DFT results

compound & symmetry & theory & cohesive energy by the RPA [eV per atom] & formation energy by the RPA [eV per atom] & experiment \\
\hline
PdAu3 & I4/mmm & the RPA on formation and cohesion (on r2SCAN's orbitals) & 3.43 & -0.07 & PdAu3 (alloy, Fm-3m): formation enthalpy = -32 kJ/mol, or -0.082 eV/atom (298 K, direct reaction calorimetry) \\